Crystal; Space group; System; Method; Remark; Result; experimental value
hexagonal SrPtAs; P6₃/mmc; -; DFT (PBE); -; "lattice constant a 4.295 Å; lattice constant c 9.099 Å; density 8.169 g/cm³; mean distance to the nearest neighbour 2.775 Å; shortest distance from As to its first shell of neighbours 2.480 Å; longest distance from As to its first shell of neighbours 2.480 Å"; a = 4.246, c = 8.967 Å (modified Ni2In type)
cubic ZrIn₃N₄; Pm3̄m; -; DFT (LDA); without LO-TO splitting; highest zone-center phonon frequency 478 cm-1; -
NbMoS4; P-6m2; +1% uniaxial strain along [1-100], other dimensions held; DFT (LDA); -; density of states within about 0.2 eV of the Fermi level 0.429 states/eV per atom; -
baddeleyite-type NbNO; P21/c; +3% biaxial strain in the (001) plane; HSE06@PBE; -; calculated band gap 2.9 eV; NbNO (P21/c): band gap 2.1 eV (film)
monoclinic Cd₄P₆ICl; C2; -1.6% biaxial strain in the (010) plane; CHGNet 0.3.0 (machine-learned potential); -; "energy relative to the unstrained cell 0.953 meV/atom; mean in-plane stress, positive in tension -0.405 GPa"; -
antifluorite Li₂Se; -; -; PBE+D3(BJ); -; bulk modulus 39 GPa; -
monoclinic Na₃Pb₂; C2/m; +4.5% shear strain between [001] and [010]; rVV10; doubtful; density of states within about 0.2 eV of the Fermi level 0.313 states/eV per atom; -
rhombohedral Zr₂Si₃C₅; R3m; -; DFT (PBE); -; calculated smallest direct gap 0.319 eV; -
SnSe; -; two-dimensional (2D) nanosheet; DFT (LDA); -; mean electron effective mass 0.08 m_e; -
monoclinic Hf₃Si₃N₈; Pm; -; DFT (r2SCAN); doubtful; mean electron effective mass 0.69 m_e; -
orthorhombic SnSiO₄; Cmmm; +1% uniaxial strain along [001]; DFT (r2SCAN); -; calculated band gap 2.5 eV; -
monoclinic Ba₂Sr₂Sn₃Si₅; Cm; -3% biaxial strain in the (001) plane; DFT (r2SCAN); doubtful; energy relative to the unstrained cell 19.82 meV/atom; -
orthorhombic Hf₂ZrSiO₈; Pmm2; -; DFT (PBEsol); -; volume 10 Å³/atom; -
elpasolite Cs₂LiLuCl₆; -; -; DFT (PBE); -; volume 29 Å³/atom; -
BaBrI; F-43m; -; DFT (PBEsol); -; calculated band gap 4.0 eV; BaBrI (Pnma): band gap 5.58 eV (measured exciton peak)
trigonal In₅GaN₆; P3m1; +1.5% biaxial strain in the (0001) plane; DFT (PBEsol); -; "energy relative to the unstrained cell 5.049 meV/atom; mean in-plane stress, positive in tension 3.700 GPa"; -
cubic CrRh₂O₄; Fd3̄m; -; DFT (PBEsol); doubtful; density of states within about 0.4 eV of the Fermi level 0.868 states/eV per atom; -
face-centered cubic Nb; -; -; DFT (PBE); -; "density 8.255 g/cm³; mean distance to the nearest neighbour 2.979 Å; lattice constant a 4.212 Å; shortest distance from Nb to another atom 2.979 Å"; Nb (Im-3m): density 8.6 g/cm³ (fibre)
trigonal ZnNiBi₂; P3̄m1; -; DFT (PBE); -; volume 22 Å³/atom; -
AlN; Fm-3m; -2% biaxial strain in the (111) plane; MEAM (force field); -; "energy relative to the unstrained cell 16.29 meV/atom; mean in-plane stress, positive in tension -16.06 GPa"; -
CsCl-type RuAl; -; +2.4% biaxial strain in the (001) plane; DFT (PBE); without LO-TO splitting; highest zone-center phonon frequency 294 cm-1; -
orthorhombic MgHf₂O₅; Cmcm; -; DFT (PBE); -; calculated smallest direct gap 4.886 eV; -
cubic Cu; Fm3̄m; -; DFT (PBEsol); -; volume 11 Å³/atom; volume 11.81 Å³/atom (diffraction)
monoclinic PbCrF₅; P2₁/c; -; PBE+U; -; largest spin moment on one atom 2.910 μB; -